First-principles data

| Compound | Space group | System | Method | Remark | Result | experiment |
|---|---|---|---|---|---|---|
| CuSb (copper antimonide) | P2₁/m | under 2 GPa | DFT-r2SCAN | - | atomic volume 18.3 Å³ per atom | - |
| Hf2TiGe | Cmcm | - | AM05 | doubtful: it includes the strain energy of another functional's geometry | formation enthalpy -0.34 eV/atom | - |
| Nb-Fe-Sn compound Nb₂Fe₃Sn₂ | R3m | - | DFT-r2SCAN | - | formation enthalpy 0.03 eV/atom | - |
| Cr-Ir compound CrIr₂ | Cmcm | - | DFT-r2SCAN | - | formation enthalpy -0.12 eV/atom | - |
| PuCl₃ (plutonium chloride) | P6₃/mmc | - | DFT-PBEsol | doubtful | max. atomic spin moment ms 4.771 Bohr magnetons | - |
| NbPt7 | Fm-3m | - | PET-OMat-S (machine-learned potential) | - | polycrystalline longitudinal sound velocity 4.192 km s⁻¹; transverse sound velocity vt of the polycrystalline aggregate 1.953 km s⁻¹; ΘD (elastic) 260.8 K | - |
| Sc-Rh-Co-Cd compound Sc₄RhCo₂Cd | R3̄m | - | DFT-PBEsol | - | DOS within ~0.2 eV of EF 0.573 states/eV per atom; spin polarisation near the Fermi level 3.49 %; max. atomic spin moment ms 0.276 Bohr magnetons | - |
| Nb-Ag compound NbAg₅ | P4/mmm | - | MACE-MPA-0 (machine-learned potential) | - | C44 41.89 GPa; isotropic Poisson ratio (VRH) 0.388; polycrystalline longitudinal sound velocity 3.589 km s⁻¹; transverse sound velocity vt of the polycrystalline aggregate 1.534 km s⁻¹; ΘD (elastic) 197.4 K | - |
| PSeU | P4/nmm | - | DFT-r2SCAN | - | atomic volume 21.8 Å³ per atom | volume = 21.30 Å³/atom (diffraction) |
| B₂CdO₄ | I4/m | uniaxial strain ε = -3.6% along [001] | TASK | - | electron effective mass m* 0.71 m0 | - |
| F₅GaGe | C2/c | - | DFT-PBEsol | - | median of the energy distribution of optical transitions 8.553 eV | - |
| Gd-Rh-Ga compound GdRhGa | C2/m | - | DFT-r2SCAN | - | magnetic moment per atom 2.37 μB per atom | - |
| Co₃Ge₂Nb₃Si | P6̄2m | - | PET-OMat-S (machine-learned potential) | without LO-TO splitting | highest optical phonon frequency at Γ 369 cm-1 | - |
| Cs2PdHg2Cl8 | C2/m | - | DFT-HSE06 | - | electron effective mass m* 1.80 m0 | - |
| InSbF6 | C2/m | -3% uniaxial strain along [100] | DFT-HSE06 | - | calculated direct band gap 4.808 eV; harmonic average of the effective mass of holes over crystal directions 1.086 m0; E(ε) − E(0) 1.597 meV/atom; uniaxial normal stress (compression negative) -0.558 GPa | - |
| Ta3Ag | Pm-3n | - | EAM (force field) | - | atomic volume 18.7 Å³ per atom | - |
| ZrTe (zirconium telluride) | P6₃mc | - | SCAN | - | energy difference ΔE with respect to the P6̄m2 phase 592.5 meV/atom | - |
| In2ScB2N5 | R3m | - | DFT-r2SCAN | - | electron effective mass m* 0.26 m0 | - |
| GaAl3N4 | Imm2 | - | DFT-HSE06 | - | calculated band-gap energy 4.00 eV | GaAl3N4 (alloy, P63mc): band gap = 5.2 eV (film, doped, 295 K, photoluminescence) |
| AsGaInSb | Cm | under 2 GPa | SevenNet-l3i5 (machine-learned potential) | - | atomic volume 28.6 Å³ per atom | - |
| VFe₅S₈ (vanadium iron sulfide) | Pm | under 5 GPa | DFT-PBEsol | - | calculated band-gap energy 0.00 eV | - |
| Nb-Co-Ni compound Nb₂CoNi₃ | Cmmm | - | PET-OMat-S (machine-learned potential) | - | compression modulus 199 GPa | - |
| Li₂WF₆ (lithium tungsten fluoride) | P312 | - | MS-B86bl | doubtful: it relaxed to a cell whose proportions differ from the given one's by over 8% | DOS within ~0.2 eV of EF 1.765 states/eV per atom | - |
| cubic P₂Si | - | - | PBEsol+SOC | doubtful: it includes the strain energy of another functional's geometry | formation enthalpy -0.21 eV/atom | - |